Computed values

r2SCAN meta-GGA predicts that trigonal lutetium zirconium nitride Lu<sub>2</sub>ZrN<sub>3</sub> [No. 164] has a D(E) averaged from about 0.2 eV below to about 0.2 eV above E<sub>F</sub> of 0.166 states/eV per atom, a direction-averaged ω<sub>p</sub> of 4.773 eV, an ω<sub>p</sub> (basal plane) of 5.354 eV, an intraband plasma energy for polarisation parallel to the c axis of 3.318 eV, a ⟨ρλ⟩ (orientational average) of 18.23 10⁻¹⁶ Ω m² and an ab-plane ρ × λ of 14.63 10⁻¹⁶ Ω m².
PET-OMAD-S (machine-learned potential) gives tetragonal Zr<sub>2</sub>RuIn intermetallic [No. 123] (P = 16 GPa) (remark: without LO-TO splitting) a maximum zone-center phonon frequency (no LO-TO splitting) of 245 cm^-1.
In the lab, GeSe (orthorhombic layered, Pnma) shows a smallest direct gap of 1.21 eV (300 K, photoreflectance). BEEF-vdW predicts that GeSe [R-3m] (remark: doubtful: it relaxed to a cell whose proportions differ from the given one's by over 8%) has a calculated lowest direct bandgap of 0.469 eV.
r2SCAN meta-GGA gives rhombohedral lead germanide Pb<sub>3</sub>Ge<sub>4</sub> [No. 166] a formation energy per atom of 0.20 eV/atom.
DFT (PBEsol) gives monoclinic indium gallium aluminum nitride InGa<sub>2</sub>Al<sub>2</sub>N<sub>5</sub> [No. 8] (remark: without LO-TO splitting) a maximum zone-center phonon frequency (no LO-TO splitting) of 737 cm^-1.
DFT-LDA gives tetragonal Ca<sub>2</sub>SeH<sub>2</sub> [No. 139] (same cell size and shape as Sr<sub>2</sub>SeH<sub>2</sub>) a frequency of the lowest Γ-point optical mode (negative values denote imaginary frequencies) of 51.13 cm^-1.
r2SCAN meta-GGA predicts that tetragonal Ba<sub>2</sub>La<sub>2</sub>InGa<sub>3</sub>Al<sub>4</sub> [No. 107] has a D(E) averaged from about 0.4 eV below to about 0.4 eV above E<sub>F</sub> of 0.636 states/eV per atom, a G<sub>H</sub> of 22.29 GPa, a Young's modulus E in the Hill approximation of 54.03 GPa, a C<sub>11</sub> of 85.44 GPa, a C<sub>12</sub> of 3.46 GPa and a C<sub>13</sub> of 19.82 GPa.
GFN1-xTB (tight binding) gives B2NP [P-4m2] (+0.8% biaxial strain in the (001) plane) a calculated lowest direct bandgap of 3.227 eV.